Computed values

According to DFT (PBE), In2B2N3Sb (space group Amm2) (remark: doubtful) has a crystal density of 3.877 g cm⁻³, a b-axis length of 10.25 Å and a cell parameter along the c axis of 12.03 Å.

According to WC, Cd2SnSiN4 (space group Pc) (+4.5% shear strain between [010] and [001]) has a harmonic average of the effective mass of holes over crystal directions of 0.394 mₑ.

At the MACE-MPA-0 (machine-learned potential) level, GaNO4 (space group P3121) shows a ΔE_f of -0.7 eV per atom.

At the DFT (PBEsol) level, Sn3SiGe4 (space group P-43m) shows a ΔE_f of 0.1 eV per atom.

According to PBE+U, ScNiO3 (space group P4mm) (at the lattice parameters of ScFeO3) has an average DOS within approximately ±0.2 eV of the Fermi level of 0.344 states/eV per atom, a spin polarisation of the electronic states near the Fermi level of 71.74 % and a maximum site-projected spin moment of 1.419 Bohr magnetons.

According to r²SCAN+D4, BeCd4Zn3O8 (space group Pm) has an average electron effective mass of 0.17 mₑ.

According to DFT (PBE), MnFeNi6 (space group P4/mmm) (biaxial ε_∥ = +1.2%, (110) plane) has a volume per atom of 11 A^3/atom.

According to DFT (PBE), hcp Ta (space group P6_3/mmc) has a crystal density of 16.05 g cm⁻³, an average nearest-neighbour interatomic distance of 2.900 Å, a unit cell dimension a of 2.900 Å, a cell parameter along the c axis of 5.140 Å and a shortest Ta–X distance (X any atom) of 2.900 Å. As measured, Ta (Im-3m) has a density of 16.69 g/cm³ (298 K).

According to WC, MgGeFe4O8 (space group F-43m) (spins ferromagnetic) has a net magnetic moment μ of 1.3 Bohr magnetons per atom.

At the r2SCAN meta-GGA level, tetragonal perovskite SrRuO3 (space group I4/mcm) (biaxial ε_∥ = +1.5%, (110) plane) shows a lattice strain perpendicular to the (110) planes of -0.895 %.

According to DFT (PBE), Ti4GeSi3 (space group R3) has a volume per atom of 16 A^3/atom.

According to revPBE, cubic BaF2 (space group Fm-3m) has a volume per atom of 21 A^3/atom. Experimentally, it has a volume of 19.86 Å³/atom (diffraction).

At the HSE06@PBE level, MgCdSnGeO6 (space group R3) (+2% uniaxial strain along [1-100], other dimensions held) shows a calculated min. direct gap of 3.033 eV.

According to r²SCAN+SOC, HfZrTi2Ir4Si4 (space group Pm) has an average DOS within approximately ±0.4 eV of the Fermi level of 0.565 states/eV per atom.

At the rigid-ion Morse (force field) level, Sr2TiSnO6 (space group P4/mbm) (remark: doubtful) shows a total-energy difference E − E(ordered I4/m) of 5.318 meV/atom.

According to DFT (PBE), Hf2PdH2 (space group I4/mmm) (biaxial ε_∥ = +1.5%, (001) plane) has an average DOS within approximately ±0.2 eV of the Fermi level of 0.701 states/eV per atom, a strain energy per atom of 2.054 meV/atom and a direction-averaged in-plane stress σ_ip (positive for tension) of 1.415 GPa.

At the DFT (PBE) level, CaLaAl8 (space group Cmmm) shows a crystal density of 3.072 g cm⁻³, an average nearest-neighbour interatomic distance of 2.753 Å, a unit cell dimension a of 6.190 Å, a b-axis length of 11.13 Å, a cell parameter along the c axis of 6.192 Å and an average nearest-neighbor distance at the 16-coordinate La site of 3.443 Å.

At the DFT (PBE) level, RbNiCl3 (space group P63/mmc) (-0.75% biaxial strain in the (0001) plane) shows a volume per atom of 26 A^3/atom. In the lab, unstrained RbNiCl3 (P63/mmc) shows a volume of 24.74 Å³/atom (diffraction).

According to DFT-LDA, a two-dimensional (2D) nanosheet of TiPt2S2Se4 (-2% uniaxial strain along the shortest lattice vector) (remark: doubtful) has an average electron effective mass of 0.78 mₑ.

At the DFT (PBEsol) level, Hf2ZrGeSe8 (space group R3m) shows an average DOS within approximately ±0.4 eV of the Fermi level of 0.334 states/eV per atom.

At the DFT (PBEsol) level, InGa4AlN6 (space group Cm) shows a calculated min. direct gap of 1.487 eV.

At the r²SCAN+rVV10 level, a two-dimensional (2D) nanosheet of VSeTe (+2% uniaxial strain along the shortest lattice vector) (remark: doubtful) shows a harmonic average of the effective mass of holes over crystal directions of 0.872 mₑ.

According to rev-vdW-DF2, Ge2SSe (space group Pmn2_1) (biaxial ε_∥ = -1.5%, (010) plane) has a harmonic average of the effective mass of holes over crystal directions of 0.249 mₑ.

At the r2SCAN meta-GGA level, Fe2OF3 (space group Pmn2_1) (remark: not the ground state; doubtful) shows an average DOS within approximately ±0.4 eV of the Fermi level of 0.478 states/eV per atom and a spin polarisation of the electronic states near the Fermi level of -100 %.

At the LAK level, a two-dimensional (2D) nanosheet of MoSe2 (in-plane ε_xx = ε_yy = -2%) shows a CBM depth below vacuum of 3.8 eV.

At the PET-OMAD-S (machine-learned potential) level, Sn2GeSe3 (space group P-3m1) shows a volume per atom of 25 A^3/atom.

According to GW (G0W0 from PBE), 4H-SiC (P = 3 GPa) has a calculated VBM–CBM gap of 3.1 eV. Measurements on SiC (4H polytype, P63mc) at ambient pressure find a band gap of 3.26 eV.

According to rigid-ion Morse (force field), clinopyroxene MgGeO3 (space group C2/c) has a volume per atom of 12 A^3/atom. In the lab, it shows a volume of 10.88 Å³/atom (293 K, diffraction).

At the SCAN level, Ga4P2AsSb (space group Pmm2) (remark: doubtful: it includes the strain energy of another functional's geometry) shows a ΔE_f of -0.3 eV per atom.

At the DFT (PBEsol) level, a sheet of MoS2 (+0.8% biaxial strain in its plane) shows a strain energy per atom of 1.711 meV/atom and a mean in-plane 2D stress (positive = tensile) of 1.354 N/m.

At the vdW-DF-C09 level, MgGeN2 (space group R-3m) (biaxial ε_∥ = -1%, (0001) plane) shows a volume per atom of 10 A^3/atom.

According to HSE06@PBE, Ga3AlN4 (space group P3m1) has a calculated VBM–CBM gap of 3.4 eV. Experimentally, Al0.25Ga0.75N (alloy, amorphous) has an optical gap of 4.1 eV (film, from transmission cutoff near 300 nm, UV-visible transmission).